Calculated properties

1T-NbTe2 (space group P-3m1) (+2.25% shear strain between [1-100] and [0001]) was studied in r2SCAN, where its DOS near EF (about ±0.2 eV) equals 0.606 states/eV per atom and its mean magnitude of the group velocity on the Fermi surface equals 4.864 10⁵ m/s. Within PBEsol, W (space group Im-3m) (remark: doubtful) is found to have a DOS near EF (about ±0.2 eV) of 0.467 states/eV per atom. When In3PAs2 (alloy, F-43m) is measured, the band gap is 0.7 eV (0 K, transmission edge and photoluminescence). Within PBE0, In3PAs2 (space group P3m1) is found to have a calculated band gap of 1.05 eV. Within PET-MAD-S 1.6 (machine-learned potential), InBAsSb (space group P3m1) is found to have an elastic stiffness c44 of 29.89 GPa, a νH of 0.253, a theoretical Vickers hardness (Hv, empirical model) of 5.945 GPa, a polycrystalline P-wave velocity of 4.521 km/s, a polycrystalline transverse sound velocity of 2.600 km/s and a Debye temperature from elastic constants of 302.4 K. Within PBE, Mn3RhN (space group Pm-3m) (remark: doubtful: a missing or small moment may come from starting with too little spin, or none) is found to have an incompressibility of 293 GPa. EuTa₂Nb₄O₁₆ (space group Amm2) was studied in PBE+U, where its heat of formation equals -3.20 eV atom⁻¹. Within PBE, matlockite-type BaFI (space group P4/nmm) (-1.5% axial strain in the [110] direction) (remark: without LO-TO splitting) is found to have a maximum zone-center phonon frequency (no LO-TO splitting) of 245 1/cm. Within PBE, NiFe2 (space group Fm-3m) is found to have a DOS near EF (about ±0.2 eV) of 1.123 states/eV per atom, a mean magnitude of the group velocity on the Fermi surface of 2.577 10⁵ m/s, a near-EF spin polarization of -74.42 % and a maximum local spin moment of 2.792 μB. Within r²SCAN+D3(BJ), B₄N₃P (space group P6̄m2) (remark: doubtful: the gap is so narrow that the bands may be inverted) is found to have a conduction-band effective mass of 0.04 m_0. Within r2SCAN, TiSiO₄ (space group C2) (+1.5% axial strain in the [001] direction) is found to have a volume of 17.9 Å^3/atom. Sr2RuNbO6 (space group I4/m) (+1.6% biaxial strain in the (001) plane) was studied in PBEsol, where its DOS near EF (about ±0.2 eV) equals 0.338 states/eV per atom, its near-EF spin polarization equals -69.71 %, its maximum local spin moment equals 0.744 μB, its energy difference ΔE with respect to the unstrained lattice equals 6.059 meV per atom and its mean biaxial stress (tension positive) equals 5.220 GPa. rutile VO₂ was studied in PBEsol, where its total magnetic moment per atom equals 0.33 Bohr magnetons per atom. Within PBEsol, ordered In₀.₆Ga₀.₄P (space group R3m) (-4.5% (0001) biaxial strain) is found to have a conduction-band effective mass of 0.08 m_0. Within PBE, C15 ZrIr₂ is found to have a DOS near EF (about ±0.2 eV) of 0.957 states/eV per atom. GaB₃N₄ (space group Imm2) (P = 3 GPa) was studied in r²SCAN+rVV10, where its volume equals 9.7 Å^3/atom. SnGeSi2S8 (space group P3) was studied in MACE-MPA-0 (machine-learned potential), where its heat of formation equals -0.28 eV atom⁻¹.